Calculated properties

SrMoCO2 (P4/mmm) / RPA@r²SCAN / formation energy: -1.3 eV per atom
Sr2Bi2O2Se3 (C2/m) / DFT (r2SCAN) / V/N: 25 Å3/atom [lab value: Sr2Bi2O2Se3 (P21/c): volume = 24.33 Å³/atom (295 K, diffraction)]
Pb7Bi2 (P-31m) / HLE17 / computed electronic band gap: 0.0 eV
NiPd2CuSn4 (C2/m), uniaxial strain ∥ [001]: +2.4% / DFT (r2SCAN) / DOS within ~0.2 eV of E_F: 0.452 states/eV per atom / strain-induced change in total energy: 2.181 meV atom⁻¹ / stress along the uniaxial loading direction (positive for tension): 1.472 GPa
RaMoF6 (R-3m), +2% biaxial strain parallel to (11-20), zero out-of-plane strain / DFT (r2SCAN) / highest spin moment of any atom: 1.708 μB / avg. in-plane stress (+ = tension): 2.023 GPa
Rh2AgGe (Fm-3m) / DFT (PBEsol) / V/N: 14 Å3/atom
Si2Te3 (P-31m) / OFR2 (remark: doubtful: it includes the strain energy of another functional's geometry) / formation energy: 0.0 eV per atom [lab value: Si2Te3 (P-31c): formation enthalpy = -18.3 kcal/mol (mass spectrometry of vapour)]
Cu2GeS3 (Cm) / HSE12 / computed electronic band gap: 0.0 eV [lab value: Cu2GeS3 (Cc): band gap = 1.65 eV (powder, 295 K, quantum-efficiency edge)]
MnNiS2 (P-4m2) / r²SCAN+rVV10 / ρ_calc: 4.605 g cm⁻³ / ⟨d_NN⟩: 2.182 Å / unit-cell parameter a: 3.562 Å / lattice parameter c: 5.051 Å / mean bond length between the Ni site and its 4 nearest neighbours: 2.182 Å
Au2AgIn2Sn (R3m) / DFT (PBEsol) / computed electronic band gap: 0.0 eV
NbMn2Ga (Fm-3m), in the unit cell of MoMn2Ga / MACE-MPA-0 (machine-learned potential) / speed of sound (longitudinal, polycrystalline): 6.687 km s⁻¹ / polycrystalline transverse sound velocity: 3.619 km s⁻¹ / elastic-constant Debye temperature T_D: 509.0 K
Co4Ni3Ir (P2/m) / DFT (PBEsol) / V/N: 11 Å3/atom
P (elemental phosphorus) (Pa-3), pressure: 1.5 GPa / PBEsol+D3(BJ) (remark: doubtful) / DOS within ~0.4 eV of E_F: 0.347 states/eV per atom
Mg5HgS4Se2 (P3m1), -3% equibiaxial strain in (11-20) / hybrid DFT (HSE06) / V/N: 24 Å3/atom
ordered Hf0.8Ti0.2SeTe (P3m1), +1.5% strain along the [1-100] axis, no transverse cell relaxation / hybrid DFT (HSE06) / DOS within ~0.4 eV of E_F: 0.175 states/eV per atom
CaYCu2Sn2 (P-3m1) / DFT (PBEsol) / lowest ω_opt(Γ) (< 0 if imaginary): -49.67 cm^-1